Simulation summary

LAK gives Li2AuSn in F-43m a computed electronic band gap of 0.0 eV.
vdW-DF-cx predicts that SnGe6Pb in P3m1, trigonal (+2.25% equibiaxial strain in (0001), other strain components zero) has a computed electronic band gap of 0.0 eV.
DFT-PBEsol gives RuCoAl2 in P4/mmm, tetragonal (uniaxial strain ε = -1% along [110]) a computed electronic band gap of 0.0 eV.
HSE06@PBE gives Ge3HfF10 in Pmmm, orthorhombic (at the lattice parameters of Sn3HfF10) a computed electronic band gap of 4.3 eV.
GW (G0W0@PBE) predicts that ordered In0.5Ga0.5Se in P-6m2, hexagonal has a computed electronic band gap of 1.1 eV.
DFT-PBEsol gives SnC (tin monocarbide) in P6_3mc, hexagonal a computed electronic band gap of 0.8 eV.
PBE0@PBE predicts that AlTaO4 (aluminum orthotantalate) in C2/m, monoclinic has a computed electronic band gap of 6.7 eV.
DFT-r2SCAN gives delta-titanium(III) nitride ((110) plane strained biaxially by +1.5%) a computed electronic band gap of 0.0 eV. When unstrained TiN (rock-salt (B1), Fm-3m) is measured, the band gap is 0 eV (a metal, no gap).
GW (G0W0@PBE) gives t-zirconium(IV) oxide a computed electronic band gap of 5.5 eV. As measured, it has a band gap of 5.8 eV (tetragonal).
DFT (LDA) predicts that fluorite-type cobalt disilicide (uniaxial strain ε = +1% along [111]) has a computed electronic band gap of 0.0 eV.
DFT-PBEsol predicts that 10H-zinc monosulfide in P6_3mc, hexagonal ((0001) plane strained biaxially by +0.5%) has a computed electronic band gap of 2.1 eV. Experiment gives unstrained ZnS (zinc blende, F-43m) a band gap of 3.7 eV.
PBE+D2 predicts that ZrTiO4 in I-4m2 has a computed electronic band gap of 2.2 eV. As measured, ZrTiO4 (alloy, Pbcn) has a band gap of 3.65 eV (diffuse reflectance at room temperature).